Calculations on Na2SiO3 [Cmc21] with HSE06 yield a calculated minimum direct band gap of 5.99 eV.
Experimentally, Sn3N4 (Fd-3m) has a = 9.037 Å (γ, spinel). With vdW-DF2, we obtain for spinel Sn3N4 [Fd-3m] an a of 9.347 Å.
Calculations on Sr$_2$CuO$_2$Cl$_2$ [I4/mmm] with r²SCAN+U yield a formation energy of -2.41 eV per atom.
With PBE, we obtain for CaV$_2$O$_6$ [C2/m] (remark: it relaxed far from the starting structure) a V/N of 15.6 A^3/atom.
With r2SCAN, we obtain for 6H-B Ba$_3$NiSb$_2$O$_9$ a cohesive energy E$_{coh}$ of 5.02 eV per atom.
Experimentally, Bi2Se3 (R-3m) has a volume of 28.38 Å³/atom (diffraction). Calculations on paraguanajuatite (Bi$_2$Se$_3$) with PBEsol yield a V/N of 28.1 A^3/atom.
Experimentally, TlCl (Pm-3m) has a shear modulus of 9.2 GPa, a Young's modulus of 24 GPa, a Poisson's ratio of 0.33, a C11 of 40.1 GPa (single crystal) and a C12 of 15.5 GPa (cubic, single crystal, 298 K). Calculations on TlCl [Pm$\bar{3}$m] with r²SCANh yield a rigidity modulus μ of the isotropic aggregate of 11.2 GPa, an E (polycrystalline average) of 29.8 GPa, an orientation-averaged Poisson's ratio of 0.323, a C11 of 47.5 GPa, a C12 of 18.4 GPa and a C13 of 18.4 GPa.
Calculations on CdCl2-type NiI$_2$ [R$\bar{3}$m] with PBEsol yield a V/N of 27.2 A^3/atom.
Calculations on HgCdSBr [Cmmm] with BEEF-vdW yield an a of 9.814 Å, a unit-cell parameter b of 17.805 Å and a c-axis length of 5.549 Å.
Measurements on Tl3TaS4 (I-43m) find a = 7.67 Å (diffraction). With PBE0, we obtain for Tl$_3$TaS$_4$ [I$\bar{4}$3m] an a of 7.797 Å.
Measurements on CaZrO3 (Pm-3m) find a volume of 12.99 Å³/atom (diffraction). Calculations on cubic CaZrO$_3$ with optB86b-vdW yield a V/N of 13.9 A^3/atom.
With vdW-DF3-opt2, we obtain for LaNi$_{12}$B$_6$ [Cmc2$_1$] a spin contribution to the Ni magnetic moment of 0.00 μB.